We ran PBEsol+D3(BJ) on ordered Na₀.₇₅Li₀.₂₅S (P3m1, #156) and found that its theoretical smallest direct gap is 1.138 eV.
When berndtite (SnS₂) (P3̄m1, #164) (-1.6% biaxial strain in the (0001) plane) is calculated with DFT-LDA, the energy relative to the unstrained cell is 5.573 meV/atom and the mean in-plane stress, positive in tension is -2.671 GPa.
We ran r2SCAN meta-GGA on Nb₂S₅ (C2/m, #12) (remark: doubtful: it includes the strain energy of another functional's geometry) and found that its formation energy is -0.81 eV per atom.
We ran DFT-LDA on VNbTa₂Si₂ (Amm2, #38) (at 6 GPa) and found that its density of states within about 0.2 eV of the Fermi level is 0.520 states/eV per atom.
We ran PET-MAD-S 1.6 (machine-learned potential) on beta-Si₃N₄ (at 4 GPa, started as P63) and found that its volume is 10.2 Å³ per atom. Experimentally, Si3N4 (P63/m) at ambient pressure has a volume of 10.40 Å³/atom (295 K, diffraction).
We ran GGA-PBE on BaCoPtGa₂ (P2₁/c, #14) and found that its magnetic moment is 0.00 μB per atom.
When Lu₄Mn₃O₁₂ (I4/mmm, #139) is calculated with r2SCAN meta-GGA, the largest spin moment on one atom is 2.810 μB.
We ran GGA-PBE on a 2D slab of ZnBi₂Te₄ (+2.4% biaxial strain in its plane) and found that its electron effective mass is 0.08 electron masses.
When Co₂Cu (P3̄m1, #164) (-1.5% biaxial strain in the (0001) plane) is calculated with MEAM (force field), the energy relative to the unstrained cell is 5.436 meV/atom and the mean in-plane stress, positive in tension is -5.274 GPa.
We ran GGA-PBEsol on LuGa2AlO6 (R3) and found that its density is 7.083 g/cm³, its mean distance to the nearest neighbour is 1.941 Å, its lattice constant a is 5.091 Å and its lattice constant c is 13.70 Å.
We ran GGA-PBE on Fe₃CoMn₃ (Cm, #8) (remark: doubtful) and found that its theoretical band gap is 0.00 eV.
We ran GGA-PBE on ordered ZnSe₀.₄Te₀.₆ (I4̄m2, #119) (+3% uniaxial strain along [001], other dimensions held) and found that its mean distance to the nearest neighbour is 2.604 Å, its shortest distance from Se to its first shell of neighbours is 2.555 Å and its longest distance from Se to its first shell of neighbours is 2.555 Å.
When Ag3In3AuSb (Pmm2) is calculated with PET-OMAD-S (machine-learned potential), the volume is 21.0 Å³ per atom.
When BaMn₂As₂ (I4/mmm, #139) (+3% biaxial strain in the (110) plane) is calculated with GGA-PBEsol, the strain normal to the (110) plane is -1.741 %.
We ran HSE06@PBE on rhombohedral BiAlO₃ (R3c, #161) and found that its theoretical smallest direct gap is 4.007 eV.
When a 2D slab of WMo₂S₆ (+2.4% biaxial strain in its plane) is calculated with GGA-PBEsol, the energy relative to the unstrained cell is 16.62 meV/atom and the mean in-plane stress, positive in tension is 3.878 N/m.
We ran GGA-PBE on 2H-CuInO2 (P63/mmc) (+1.2% biaxial strain in the (0001) plane) and found that its strain normal to the (0001) plane is -0.733 %.
We ran HSE03 on a 2D slab of SnS (-0.75% biaxial strain in its plane) and found that its theoretical smallest direct gap is 1.800 eV.
When AlSb (I4̄m2, #119) is calculated with PET-OMAD-S (machine-learned potential) (remark: doubtful: the cell is unstable against strain in DFT), the bulk modulus is 64 GPa. In experiments on AlSb (zincblende, F-43m), the bulk modulus is 58.2 GPa.
We ran r2SCAN meta-GGA on TiVC₂ (Pmmm, #47) and found that its density of states within about 0.2 eV of the Fermi level is 0.546 states/eV per atom and its mean Fermi velocity is 4.079 10⁵ m/s.
We ran MACE-MPA-0 (machine-learned potential) on Gd2SSe2 (P-6m2) and found that its lowest optical phonon at the zone centre (negative if imaginary) is -47.16 cm⁻¹.
We ran optB86b-vdW on TiBrCl (P4/nmm, #129) and found that its hole mass (harmonic mean over directions) is 2.424 m_e and its largest spin moment on one atom is 1.638 μB.
When ordered Cd₀.₅Hg₀.₅S₀.₅Te₀.₅ (R3m, #160) (at 1 GPa) is calculated with r2SCAN meta-GGA, the theoretical band gap is 0.00 eV.
We ran PET-OMat-S (machine-learned potential) on ordered MgSn₀.₅Ge₀.₅O₃ (R3, #146) (+6.75% shear strain between [1-100] and [0001]) and found that its energy relative to the unstrained cell is 10.08 meV/atom and its shear stress is 4.268 GPa.